We ran WC on LiFeTi2O6 [R3] (remark: not the ground state) and found that its maximum local spin moment is 3.908 μ_B.
We ran EV93 on LiNbFeSn(110) surface [F-43m] (film 8.6 angstroms in thickness) and found that its maximum local spin moment is 2.174 μ_B.
When Re substituting for Bi in tetradymite-type Bi2Te2Se [R-3m] (1 in 14) is calculated with r2SCAN0 (remark: doubtful: the run may have ended in a false, metastable or unconverged electronic or spin state), the maximum local spin moment is 2.526 μ_B.
When TiCu3O4 [P2/m] is calculated with HLE16, the maximum local spin moment is 0.436 μ_B.
We ran HSE on NdAlH6 [R-3m] and found that its maximum local spin moment is 2.843 μ_B.
We ran rMS-RPBEl on V3GaO8 [P1] and found that its maximum local spin moment is 0.991 μ_B.
When Rb2ReI6(111) surface [Fm-3m] (film 19.4 angstroms in thickness) is calculated with HSE12 (remark: not the ground state), the maximum local spin moment is 2.468 μ_B.
When orthorhombic gadolinium manganite(001) surface (film 10.6 angstroms in thickness) is calculated with HSE (remark: not the ground state), the maximum local spin moment is 6.943 μ_B.
We ran r²SCAN on Cu3P2O8 [R3] (remark: not the ground state) and found that its maximum local spin moment is 0.700 μ_B. In the lab, Cu3P2O8 (P-1) shows an ordered moment of 0.68 μB (for Cu).
When TlCoBiCl6 [P312] is calculated with r2SCAN+rVV10, the maximum local spin moment is 2.660 μ_B.
We ran EV93 on a (001) film of MnBiSe2Br (about 13 Å thick, with Sb for the outermost Bi) and found that its maximum local spin moment is 4.342 μ_B.
We ran HISS on CuMnBiSe3 [P21/m] (remark: not the ground state) and found that its maximum local spin moment is 4.596 μ_B.
We ran HSE on the (001) surface of EuHfS3 [Pnma] (12.9 Å film) and found that its maximum local spin moment is 6.908 μ_B.
We ran HSE on W substituting for Ge in Ge2N2O [Cm] (1 in 12) (remark: doubtful: two programs disagree under PBEsol) and found that its maximum local spin moment is 0.853 μ_B.
We ran HSE on Ir substituting for Pt in Ra2ScPtO6 [Fm-3m] (1 in 4) and found that its maximum local spin moment is 1.351 μ_B.
When Fe at the Zn position in lithium niobate-type zinc metagermanate (substituted fraction x = 1/8) is calculated with r2SCAN+rVV10, the maximum local spin moment is 3.531 μ_B.